## TlCu2VS4 (#40)
r²SCAN+rVV10 results
calculated E_gap: 1.18 eV

## MgS (P42/mnm)
DFT-PBE results
calculated E_gap: 3.35 eV

## HBr2 (P-1)
HSE06+D3 results
calculated E_gap: 3.67 eV

## wolframite-type gallium tantalate
DD-r²SCANH with spin-orbit coupling results
calculated E_gap: 6.01 eV
observed: band gap = 4.61 eV (powder, diffuse reflectance)